According to r²SCAN+SOC, CoO2Pt delafossite ([0001]–[11-20] shear strain: +0.75%) has an average DOS within approximately ±0.2 eV of the Fermi level of 0.113 states/eV per atom, an E_strain of 0.155 meV atom⁻¹ and a shear stress τ of 0.647 GPa.
At the HSE06 level, Ta2Zr5 (space group I4/mmm, tetragonal) shows an average DOS within approximately ±0.2 eV of the Fermi level of 1.104 states/eV per atom.
According to MS2, AlCuYZn (space group R3m, rhombohedral) (cell parameters taken from CaCuZnAl) has an average DOS within approximately ±0.2 eV of the Fermi level of 0.579 states/eV per atom and an average Fermi velocity of 4.943 10⁵ m/s.
At the PBEsol level, Al4Ni3Rh (space group Im-3m, cubic) shows an average DOS within approximately ±0.2 eV of the Fermi level of 0.543 states/eV per atom.
At the optB88-vdW level, Cu4PdSr (space group P-6m2, hexagonal) shows an average DOS within approximately ±0.2 eV of the Fermi level of 0.279 states/eV per atom.
According to HSE12, TaCu3 (space group Pm-3m) has an average DOS within approximately ±0.2 eV of the Fermi level of 0.746 states/eV per atom, an average Fermi velocity of 3.216 10⁵ m/s, an elastic stiffness constant C11 of 122.5 GPa, an elastic stiffness constant C12 of 170.8 GPa and an elastic stiffness constant C44 of 49.99 GPa.
At the LAK level, NbPt2Zn (space group P4/mmm, tetragonal) (cell parameters taken from MgNbPt2) shows an average DOS within approximately ±0.2 eV of the Fermi level of 0.400 states/eV per atom.
According to vdW-DF2, As2Ga4InN3 (space group R3m, rhombohedral) has an average DOS within approximately ±0.2 eV of the Fermi level of 0.144 states/eV per atom.
At the r2SCAN level, Al3As2GaN2 (space group Cmm2, orthorhombic) shows an average DOS within approximately ±0.2 eV of the Fermi level of 0.123 states/eV per atom.
At the SCAN level, AgIr2La2 (space group Immm, orthorhombic) (cell parameters taken from La2Ir2Cu) shows an average DOS within approximately ±0.2 eV of the Fermi level of 0.633 states/eV per atom.
According to WC, Nb4Ta3 (space group I4/mmm, tetragonal) (ε_biax = -2.4% in the (001) plane, all other strains zero) has an average DOS within approximately ±0.2 eV of the Fermi level of 1.429 states/eV per atom.
At the LAK level, Ga2PtRhTi2 (space group P-6m2, hexagonal) (ε_biax = +1.6% in the (0001) plane) shows an average DOS within approximately ±0.2 eV of the Fermi level of 0.515 states/eV per atom.
According to MS1, ordered Sn0.3Si0.7 (space group I-4m2, tetragonal) (ε_biax = -1.5% in the (001) plane) has an average DOS within approximately ±0.2 eV of the Fermi level of 0.102 states/eV per atom, an E_strain of 5.406 meV atom⁻¹ and a mean in-plane stress σ∥ (positive = tensile) of -2.266 GPa.
According to r2SCAN, Mn2Ta3 (space group R-3m, rhombohedral) has an average DOS within approximately ±0.2 eV of the Fermi level of 0.489 states/eV per atom.
According to PBEsol, AsBaSb (space group Amm2, orthorhombic) (remark: doubtful) has an average DOS within approximately ±0.2 eV of the Fermi level of 0.296 states/eV per atom.
At the LDA level, AlCuGa (space group P4/nmm, tetragonal) shows an average DOS within approximately ±0.2 eV of the Fermi level of 0.274 states/eV per atom.
According to PBEsol, CdHf (space group P4/nmm, tetragonal) has an average DOS within approximately ±0.2 eV of the Fermi level of 0.584 states/eV per atom, a direction-averaged ωp of 4.716 eV, an intraband plasma frequency ωp (E ∥ ab) of 4.951 eV, an unscreened plasma frequency along c of 4.206 eV, an orientationally averaged ρλ figure of merit of 13.85 10⁻¹⁶ Ω m² and a ρ0λ within the basal plane of 12.47 10⁻¹⁶ Ω m².
According to HSE06, Ta2W2Mo (space group I4mm) (+1% uniaxial strain along [100]) has an average DOS within approximately ±0.2 eV of the Fermi level of 0.460 states/eV per atom, an E_strain of 1.966 meV atom⁻¹ and a stress along the uniaxial loading direction (positive for tension) of 3.547 GPa.
According to MS-B86bl, H-phase AlNTi2 (ε_biax = -0.5% in the (0001) plane) has an average DOS within approximately ±0.2 eV of the Fermi level of 0.443 states/eV per atom, an E_strain of 0.735 meV atom⁻¹ and a mean in-plane stress σ∥ (positive = tensile) of -1.677 GPa.
At the PBEsol level, BGa2InSb4 (space group R3m, rhombohedral) shows an average DOS within approximately ±0.2 eV of the Fermi level of 0.090 states/eV per atom, a G_Hill of 29.09 GPa, an E_Hill of 74.18 GPa, an elastic stiffness constant C11 of 91.01 GPa, an elastic stiffness constant C12 of 35.69 GPa and an elastic stiffness constant C13 of 30.79 GPa.
At the r²SCAN+SOC level, YScAg4 (space group C2/m) (+1.5% biaxial strain in the (010) plane, other dimensions held) shows an average DOS within approximately ±0.2 eV of the Fermi level of 0.393 states/eV per atom, an E_strain of 5.420 meV atom⁻¹ and a mean in-plane stress σ∥ (positive = tensile) of 2.814 GPa.
At the LAK level, CSi7 (space group Amm2, orthorhombic) shows an average DOS within approximately ±0.2 eV of the Fermi level of 0.032 states/eV per atom.
According to MVS, OP2TiZr (space group C2/m, monoclinic) has an average DOS within approximately ±0.2 eV of the Fermi level of 0.160 states/eV per atom.
At the r2SCAN level, TaZrCN (space group P63mc) shows an average DOS within approximately ±0.2 eV of the Fermi level of 0.251 states/eV per atom.
At the r²SCAN+rVV10 level, monteponite (cadmium oxide) (cell parameters taken from CaO) shows an average DOS within approximately ±0.2 eV of the Fermi level of 0.107 states/eV per atom.
According to PBEsol, CMo3NRu (space group Imm2, orthorhombic) (cell parameters taken from TiMo3CN) has an average DOS within approximately ±0.2 eV of the Fermi level of 0.559 states/eV per atom, a direction-averaged ωp of 3.652 eV and an orientationally averaged ρλ figure of merit of 13.04 10⁻¹⁶ Ω m².
At the BLYP level, A15 PtV3 (space group Pm-3n, cubic) shows an average DOS within approximately ±0.2 eV of the Fermi level of 1.579 states/eV per atom.
According to vdW-DF-cx, B2NiTi2 (space group P4/mbm, tetragonal) (cell parameters taken from Ti2RuB2) has an average DOS within approximately ±0.2 eV of the Fermi level of 0.877 states/eV per atom.
At the MS0 level, MoNbSi4 (space group C2/m, monoclinic) (pressure: 3 GPa) shows an average DOS within approximately ±0.2 eV of the Fermi level of 0.267 states/eV per atom.
At the HSE06 level, Ge2IrSr (space group R-3m, rhombohedral) (cell parameters taken from SrNiGe2) shows an average DOS within approximately ±0.2 eV of the Fermi level of 0.373 states/eV per atom and an average Fermi velocity of 5.516 10⁵ m/s.
According to r2SCAN, FeMn5 (space group P-62m, hexagonal) has an average DOS within approximately ±0.2 eV of the Fermi level of 1.193 states/eV per atom.
According to r2SCAN, NiSi (space group C2/m) has an average DOS within approximately ±0.2 eV of the Fermi level of 0.382 states/eV per atom, an average Fermi velocity of 8.002 10⁵ m/s, a direction-averaged ωp of 7.435 eV and an orientationally averaged ρλ figure of merit of 7.533 10⁻¹⁶ Ω m². As measured, NiSi (Pnma) has a plasma energy of 3.8 eV (Drude fit to optical constants).